Simulation summary

* NaCl-type tin monosulfide, on the lattice of PbS: DFT-PBE longitudinal speed of sound in a polycrystal 4.042 km/s, transverse speed of sound in a polycrystal 2.461 km/s, elastic Debye temperature 268.4 K [experiment: unstrained SnS (Pnma): longitudinal speed of sound = 3715 m/s (ultrasonic pulse echo), transverse speed of sound = 1701 m/s, or 1.701 km/s (ultrasonic pulse echo); unstrained SnS (orthorhombic, Pnma): Debye temperature = 270 K (80 K)]
* Hg2Zn6S7Se (space group P3m1), +2% biaxial strain in the (11-20) plane, other dimensions held: HSE06@PBE computed band gap 1.50 eV
* zinc blende titanium monoantimonide: DFT-r2SCAN formation energy 0.14 eV per atom [experiment: TiSb (P63/mmc): formation enthalpy = -126.6 kJ/mol, or -0.6561 eV/atom (powder, 298 K, high-temperature direct synthesis calorimetry)]
* SnVS4, ultrathin sheet: RPBE net magnetic moment 0.15 μB per atom
* Pd3Au3Sn2 (space group Pmm2, no. 25), -2.4% biaxial strain in the (001) plane, other dimensions held: PET-OMat-S (machine-learned potential) energy relative to the unstrained cell 18.53 meV/atom, mean in-plane stress, positive in tension -7.347 GPa
* alumina (space group R-3, no. 148): PBE+D3(BJ) mean electron effective mass 0.39 electron masses
* copper (space group Fm-3m, no. 225): DFT-PBEsol bulk modulus 177 GPa [experiment: bulk modulus = 140 GPa (293 K, soft)]
* GePb2C3 (space group C2/m, no. 12): optB86b-vdW density of states within about 0.4 eV of the Fermi level 0.352 states/eV per atom
* Co3NiSi8 (space group Cmmm), -4.5% biaxial strain in the (001) plane: GFN1-xTB (tight binding) energy relative to the unstrained cell 44.40 meV/atom, mean in-plane stress, positive in tension -13.06 GPa
* Y2V2AlSb (space group Amm2, no. 38): SevenNet-l3i5 (machine-learned potential) (remark: not the ground state) volume 22.0 Å³ per atom
* PrHg2 (space group P6/mmm, no. 191): SCAN (remark: not the ground state; doubtful: it relaxed to a cell whose proportions differ from the given one's by over 8%) volume 25.3 Å³ per atom
* fluorite-type Al2Cu, +1% biaxial strain in the (111) plane: DFT-PBEsol computed band gap 0.00 eV [experiment: unstrained Al2Cu (Al2Cu type, I4/mcm): band gap = 0 eV (a metal, no gap)]
* Li2NiAlO4 (space group C2/m, no. 12), +3% biaxial strain in the (001) plane, other dimensions held: DFT-PBEsol density of states within about 0.2 eV of the Fermi level 0.198 states/eV per atom, spin polarisation near the Fermi level 99.84 %, largest spin moment on one atom 0.735 μB, energy relative to the unstrained cell 12.84 meV/atom, mean in-plane stress, positive in tension 8.454 GPa
* HfW2TiO8 (space group Cmm2), -0.75% biaxial strain in the (001) plane: revPBE volume 11.7 Å³ per atom
* Ga2Al3N2As3 (space group R3m): DFT-PBE formation energy -0.27 eV per atom
* Ti3GeO8 (space group P3m1, no. 156), +2% biaxial strain in the (11-20) plane: PBE+U (remark: doubtful) hole mass (harmonic mean over directions) 1.496 m_e
* LiAuCl2 (space group P3m1, no. 156): GW (G₀W₀@LDA) computed smallest direct gap 2.880 eV
* In2Sb2SeTe5 (space group Cm, no. 8): PBE+D3(BJ) mean distance from the In site to its 5 nearest neighbours 2.946 Å
* Ga2AsBr (space group R3m, no. 160): DFT (LDA) computed band gap 1.04 eV
* GaAl2Sb3 (space group P3m1): GW (G₀W₀@PBE) computed smallest direct gap 1.082 eV
* Ru2PtNi (space group P3m1, no. 156), -1% biaxial strain in the (0001) plane: DFT (LDA) mean Fermi velocity 3.217 10⁵ m/s
* ZrTaC2 (space group R-3m): PET-OMat-S (machine-learned potential) volume 12.1 Å³ per atom
* Li2GeTeO6 (space group R3, no. 146): DFT-PBE static dielectric constant 16.3
* ZrNbCSi (space group R3m, no. 160): PET-OMat-S (machine-learned potential) bulk modulus 156 GPa
* PbLaNi2S6 (space group Fm-3m): revPBE (remark: doubtful: it includes the strain energy of another functional's geometry) formation energy -0.42 eV per atom
* BaZn2 (space group Imma, no. 74), -1% biaxial strain in the (001) plane: DFT-PBE lattice constant a 4.512 Å, lattice constant b 7.689 Å, lattice constant c 9.890 Å, density 5.190 g/cm³, mean distance to the nearest neighbour 2.881 Å, shortest distance from Ba to its first shell of neighbours 3.547 Å
* Na2TaNbO6 (space group Fm-3m, no. 225): SevenNet-l3i5 (machine-learned potential) shear modulus (Hill average) 98.21 GPa, Young's modulus (Hill average) 250.6 GPa, elastic constant C11 414.2 GPa, elastic constant C12 72.20 GPa, elastic constant C44 66.56 GPa
* Ba2ZrSnO6 (space group P4/mmm, no. 123): HSE06@PBE computed smallest direct gap 3.878 eV [experiment: BaZr0.5Sn0.5O3 (alloy, Pm-3m): band gap = 4.2 eV (UV-vis diffuse reflectance at room temperature)]
* Ni4Cu3In7 (space group P3m1, no. 156): MACE-MPA-0 (machine-learned potential) volume 20.3 Å³ per atom
* ZrGeSiN4 (space group Cm): DFT-r2SCAN (remark: doubtful) hole mass (harmonic mean over directions) 0.614 m_e
* antiperovskite Sc3InN (space group Pm-3m, no. 221): WC density of states within about 0.2 eV of the Fermi level 0.462 states/eV per atom
* Rb2Fe2O3 (space group Pnma, no. 62): DFT-r2SCAN largest spin moment on one atom 3.460 μB